Computed values

formula	symmetry	system	lab value	theory	remark	result
tetragonal Nb7Mn	I4/mmm, no. 139	-	-	PET-OMat-S (machine-learned potential)	-	average volume per atom 17.4 A^3/atom
cubic TaHfW2	Fm-3m, no. 225	lattice parameters set to TaNbW2 values	-	PET-MAD-S 1.6 (machine-learned potential)	-	Voigt–Reuss–Hill shear modulus 56.04 GPa; E_VRH 153.8 GPa; elastic tensor component C11 252.2 GPa; elastic tensor component C12 175.8 GPa; elastic tensor component C44 72.47 GPa; Voigt-Reuss-Hill Poisson ratio ν_VRH 0.373
Fe2Al9	P21/c	-	-	SevenNet-0 (machine-learned potential)	-	formation enthalpy -0.32 eV/atom
K3AgH4	Imm2	-	-	PET-OMat-S (machine-learned potential)	-	average volume per atom 20.5 A^3/atom
monoclinic Al2Ga4SbPAs4	Cm, no. 8	-	-	DFT (r2SCAN)	-	formation enthalpy -0.46 eV/atom
tetragonal Au4Si	I-42m, no. 121	-	-	hybrid DFT (HSE06)	-	density of states within about 0.2 eV of the Fermi energy 0.083 states/eV per atom
monoclinic TiMnO4	P21/c, no. 14	-	-	TPSS	-	maximum local spin moment 2.569 μB
monoclinic TiZn2Al5	C2/m, no. 12	biaxially strained by -2% in the (010) plane	-	DFT (r2SCAN)	-	distance from Al to its farthest first-shell neighbor 3.037 angstrom; strain perpendicular to the (010) plane 1.161 %
tetragonal RuCoCuAl	P4mm, no. 99	-	-	DFT (PBEsol)	-	density of states within about 0.2 eV of the Fermi energy 1.169 states/eV per atom; average vF 2.595 10⁵ m/s; spin polarization P close to the Fermi level -38.50 %; Voigt–Reuss–Hill shear modulus 83.59 GPa; E_VRH 220.5 GPa; elastic tensor component C11 238.6 GPa
orthorhombic ordered Sr0.5Ca0.5SnO3	Pmn21, no. 31	-	-	hybrid DFT (HSE06)	-	theoretical energy gap 3.78 eV
rhombohedral V3Mn4Si	R-3m, no. 166	-	-	DFT (r2SCAN)	doubtful	net magnetic moment μ 0.13 μB per atom
monoclinic C12H8AuN5O3	C2, no. 5	-	-	rVV10	-	theoretical min. direct gap 1.227 eV
triclinic NaAg3C4N4S4	P1, no. 1	-	-	DFT (PBEsol)	-	average volume per atom 18.2 A^3/atom
tetragonal FeCo2Ga3	P4/mmm, no. 123	-	-	hybrid DFT (HSE06)	doubtful: the cell isn't fully relaxed	density of states within about 0.2 eV of the Fermi energy 0.311 states/eV per atom; spin polarization P close to the Fermi level -34.63 %; maximum local spin moment 3.119 μB
triclinic C2ClNO	P-1, no. 2	at a pressure of 1.5 GPa	-	PBEsol+D3(BJ)	-	average volume per atom 14.0 A^3/atom
PtAg3	Pm-3m	-	-	HSE12+SOC	-	theoretical energy gap 0.00 eV
NbMo4	C2/m	-	-	DFT (PBEsol)	-	density of states within about 0.2 eV of the Fermi energy 0.525 states/eV per atom
half-Heusler TiCoSb	-	-	-	DFT (PBEsol)	-	theoretical min. direct gap 1.790 eV
Ba2In2O5	P21/c	-	-	DFT (r2SCAN)	-	effective mass of electrons 0.43 m0
rhombohedral Mn5Ge	R32, no. 155	-	-	optB88-vdW	not the ground state	net magnetic moment μ 0.43 μB per atom
SrCa4Ag5	P4/mmm	+1% biaxial strain in the (001) plane	-	optB88-vdW	-	density of states within about 0.2 eV of the Fermi energy 0.702 states/eV per atom
cubic PbHfS3	Pm-3m, no. 221	-	PbHfS3 (Pnma): volume = 23.40 Å³/atom (diffraction)	PET-OMat-S (machine-learned potential)	-	average volume per atom 24.4 A^3/atom
tetragonal BaMoO4	-	-	-	DFT (r2SCAN)	doubtful	orientationally averaged effective hole mass (harmonic average) 3.233 m0
monoclinic Co4PdPt	Cm, no. 8	-	-	BEEF-vdW	-	density of states within about 0.2 eV of the Fermi energy 1.010 states/eV per atom; spin polarization P close to the Fermi level -73.47 %; maximum local spin moment 1.819 μB
A15 Nb3Si	Pm-3n	-2.25% biaxial strain in the (001) plane	unstrained Nb3Si (A15, Pm-3n): band gap = 0 eV (a metal, no gap)	hybrid DFT (HSE06)	-	theoretical energy gap 0.00 eV
CrPt5P	P4/mmm	-	-	MACE-MPA-0 (machine-learned potential)	-	softest optical mode frequency at q = 0 (negative if unstable) 60.36 cm^-1
orthorhombic SnS	Amm2, no. 38	-	SnS (orthorhombic): refractive index = 3.6 (single crystal, infrared, extrapolated to zero wavelength, excluding lattice and free-carrier parts, infrared reflection)	EV93	-	reflectance at 589 nm 46.15 %; refractive index at a wavelength of 589 nm 4.540; extinction coefficient at 589 nm 1.740; refractive index at a wavelength of 193 nm 1.342; extinction coefficient at 193 nm 2.095
Ni2Rh2Al5Si3	Fmm2	-	-	rMS-RPBEl	-	theoretical energy gap 0.00 eV
inverse Heusler Mn2CoAl	-	+1.8% shear deformation between [110] and [001]	unstrained Mn2CoAl (F-43m): saturation moment per atom = 0.5 μB (polycrystal, 5 K, SQUID magnetometry)	hybrid DFT (HSE06)	doubtful	net magnetic moment μ 0.50 μB per atom
alpha-GeSe	Pnma	-1.5% uniaxial strain along [010]	unstrained GeSe (orthorhombic layered, Pnma): smallest direct gap = 1.21 eV (300 K, photoreflectance)	GW (G0W0@r2SCAN)	-	theoretical min. direct gap 1.246 eV
cubic NiO	-	biaxially strained by +1.6% in the (001) plane	NiO (Fm-3m): highest zone-centre phonon = 399 cm⁻¹ (at room temperature, by infrared reflectivity, on a single crystal)	rigid-ion Morse (force field)	not the ground state; without LO-TO splitting	ω_max(Γ) 396 cm^-1
monoclinic PdTe5	C2/m, no. 12	biaxially strained by -2% in the (001) plane	-	hybrid DFT (HSE06)	-	theoretical energy gap 0.00 eV